{"formula": "C6H10Cl4N4Sn", "sg": "P-1", "xc": "r2SCAN+D3(BJ)", "theoretical E_g [eV]": 1.82}
{"formula": "In2PSb", "sg": "P-4m2", "case": "at 4.5 GPa", "xc": "HSEsol", "theoretical E_g [eV]": 0.00}
{"formula": "C3HBrTe3", "sg": "P21/c", "case": "at 4 GPa", "xc": "LDA", "theoretical E_g [eV]": 0.74}
{"formula": "C3H9ClSi", "sg": "P21/m", "xc": "r2SCAN+D3(BJ)-ATM", "theoretical E_g [eV]": 6.45}
{"formula": "Al3InSbAs3", "sg": "P3m1", "xc": "HSE06", "theoretical E_g [eV]": 1.05}
{"formula": "Mg3La3Pt2Pd", "sg": "P-62m", "case": "+1% biaxial strain in the (0001) plane", "xc": "PBEsol", "theoretical E_g [eV]": 0.00}
{"formula": "AlInSb2", "sg": "R3m", "xc": "HSE06", "theoretical E_g [eV]": 0.97}
{"formula": "Sr2CaLaNi8", "sg": "R3m", "xc": "r²SCAN", "theoretical E_g [eV]": 0.00}
{"formula": "AuIrMnV", "sg": "Pmmm", "xc": "optB88-vdW", "remark": "doubtful", "theoretical E_g [eV]": 0.00}
{"formula": "FeLa2LiO6", "sg": "R-3", "case": "uniaxial ε_[0001] = +1.5%, ε_⊥ = 0", "xc": "HSE06", "remark": "not the ground state", "theoretical E_g [eV]": 2.73}
{"formula": "CuCdAs", "sg": "I41md", "case": "using the CaCuAs cell parameters", "xc": "HSE06", "theoretical E_g [eV]": 0.00}
{"formula": "CaPtO3", "sg": "Cmcm", "xc": "HSE06", "theoretical E_g [eV]": 3.02}
{"formula": "LaSm3N4", "sg": "Pm-3m", "case": "-3.6% uniaxial strain along [110]", "xc": "PBEsol", "theoretical E_g [eV]": 0.00}
{"formula": "C6H8B2O4", "sg": "P-1", "case": "(010) in-plane biaxial strain of -1.2%", "xc": "GW (G0W0 from r2SCAN)", "theoretical E_g [eV]": 5.78}
{"formula": "MgGe6", "sg": "Cmcm", "xc": "HSE06", "remark": "doubtful: it relaxed to a cell whose proportions differ from the given one's by over 8%", "theoretical E_g [eV]": 0.00}
{"formula": "TaV3Co4Ge4", "sg": "Pm", "xc": "HSE12", "theoretical E_g [eV]": 0.00}
{"formula": "Mo2WMn6Si3", "sg": "C2/m", "xc": "PBEsol", "theoretical E_g [eV]": 0.00}
{"formula": "InTe2", "sg": "P-3m1", "case": "(10-10) in-plane biaxial strain of +1%", "xc": "PBEsol", "theoretical E_g [eV]": 0.00}
{"formula": "TaScBa2O6", "sg": "P4/mmm", "case": "uniaxial ε_[001] = -1.5%, ε_⊥ = 0", "experiment": "unstrained TaScBa2O6 (Fm-3m): band gap = 4.66 eV (powder, diffuse reflectance)", "xc": "PBE0", "theoretical E_g [eV]": 3.09}
{"formula": "Al2LuLaO6", "sg": "P4/mmm", "case": "at 6 GPa", "xc": "PBEsol", "theoretical E_g [eV]": 3.18}
{"formula": "AgCuPd6Fe2", "sg": "Cm", "xc": "PBEsol", "theoretical E_g [eV]": 0.00}
{"formula": "Se", "sg": "C2/c", "case": "+1% biaxial strain in the (001) plane", "experiment": "unstrained Se (grey (trigonal), P3121): band gap = 1.8 eV", "xc": "r2SCAN+D3(BJ)", "theoretical E_g [eV]": 1.12}
{"formula": "CClF3", "sg": "Cmc21", "xc": "LDA", "theoretical E_g [eV]": 6.62}
{"formula": "MgSn2Zn3O6", "sg": "P4mm", "xc": "PBEsol+D3(BJ)", "theoretical E_g [eV]": 0.22}
{"formula": "Zr2Ni4GaSb", "sg": "P-3m1", "case": "+1% uniaxial strain along [1-100]", "xc": "r2SCAN+rVV10", "theoretical E_g [eV]": 0.00}
{"formula": "ZnPd2Co", "sg": "P4mm", "case": "(001) in-plane biaxial strain of +1.5%", "xc": "r²SCAN", "theoretical E_g [eV]": 0.00}
{"formula": "AlGa3N2Sb2", "sg": "Pm", "xc": "HSE06", "theoretical E_g [eV]": 0.00}
{"formula": "MnFe3S4", "sg": "P-42m", "xc": "PBEsol", "theoretical E_g [eV]": 0.00}
{"formula": "In4AlP4Sb", "sg": "Imm2", "case": "+1.5% biaxial strain in the (001) plane", "xc": "HSE06", "theoretical E_g [eV]": 0.99}
{"formula": "TlNa2Br3", "sg": "Immm", "xc": "PBEsol", "theoretical E_g [eV]": 3.00}
{"formula": "Ir7Hf", "sg": "Fm-3m", "xc": "PBEsol", "theoretical E_g [eV]": 0.00}
{"formula": "Ca2C", "sg": "Fm-3m", "xc": "M05-2X", "theoretical E_g [eV]": 3.16}